DFT results

compound & space group & case & theory & remark & formation enthalpy [eV/atom] & measured \\
\hline
Li$_2$ClF & P4/mmm & - & LDA & - & -2.41 & - \\
Sb$_6$SeTe$_8$ & Cm & - & LDA & doubtful: it includes the strain energy of another functional's geometry & -0.11 & - \\
TiIrO$_4$ & Cmmm & - & LDA & - & -2.22 & - \\
Zr$_3$SnS$_8$ & P$\bar{3}$m1 & - & PBE+D3(BJ) & - & -1.34 & - \\
TiGeSi$_2$N$_4$O$_2$ & P1 & - & GGA-PBE & - & -1.39 & - \\
Ag3Au2Bi & R32 & - & PET-OMat-S (machine-learned potential) & - & 0.03 & - \\
TiNiGeV & Pmn2$_1$ & - & optB88-vdW & - & -0.30 & - \\
InAlAsSb & R3m & - & SevenNet-l3i5 (machine-learned potential) & - & -0.24 & - \\
CoPtRhCuAl8 & Cmmm & - & PET-OMat-S (machine-learned potential) & - & -0.44 & - \\
HfTiO$_4$ & I$\bar{4}$m2 & - & MACE-MPA-0 (machine-learned potential) & - & -3.46 & HfTiO4 (orthorhombic alpha-PbO2 type, disordered, Pbcn): formation enthalpy = -2034 kJ/mol (powder, 298 K, oxide-melt solution calorimetry with tabulated oxide enthalpies) \\
Al$_2$B$_2$PN$_3$ & Pm & - & SCAN & doubtful: it includes the strain energy of another functional's geometry & -0.64 & - \\
PtAg$_3$ & Pm$\bar{3}$m & - & MACE-MPA-0 (machine-learned potential) & - & 0.00 & - \\
ScTaC2 & R-3m & - & GGA-PBE & - & -0.76 & - \\
AlTaO$_4$ & I4$_1$md & - & SevenNet-l3i5 (machine-learned potential) & - & -2.89 & - \\
Fe$_3$Co$_2$Ni & P$\bar{3}$m1 & - & GGA-PBE & - & -0.01 & - \\
FeNbTe$_3$ & P2$_1$/m & two-dimensional crystal, 1-layer & SevenNet-l3i5 (machine-learned potential) & doubtful: it includes the strain energy of another functional's geometry & -0.31 & - \\
W$_3$Mo$_2$Si$_{10}$ & Fmmm & - & GGA-PBE & - & -0.40 & - \\
Mg2CuAuF6 & Fm-3m & - & GGA-PBEsol & - & -2.15 & - \\
SnSi$_7$Ge$_8$ & F$\bar{4}$3m & - & LDA & - & 0.04 & - \\
Re$_3$Ir & I4/mmm & - & PET-MAD-S 1.6 (machine-learned potential) & - & -0.04 & - \\
K4ZnAs2 & R-3m & - & rev-vdW-DF2 & - & -0.46 & - \\
Bi$_2$Te$_2$Se & R$\bar{3}$m & - & LDA & doubtful: it includes the strain energy of another functional's geometry & -0.27 & formation enthalpy = -112 kJ/mol \\
NaAgO & F$\bar{4}$3m & - & SevenNet-l3i5 (machine-learned potential) & - & -0.53 & - \\
Ta$_3$Mo$_3$Al$_2$C$_4$ & P3m1 & - & GGA-PBE & doubtful: it includes the strain energy of another functional's geometry & -0.42 & - \\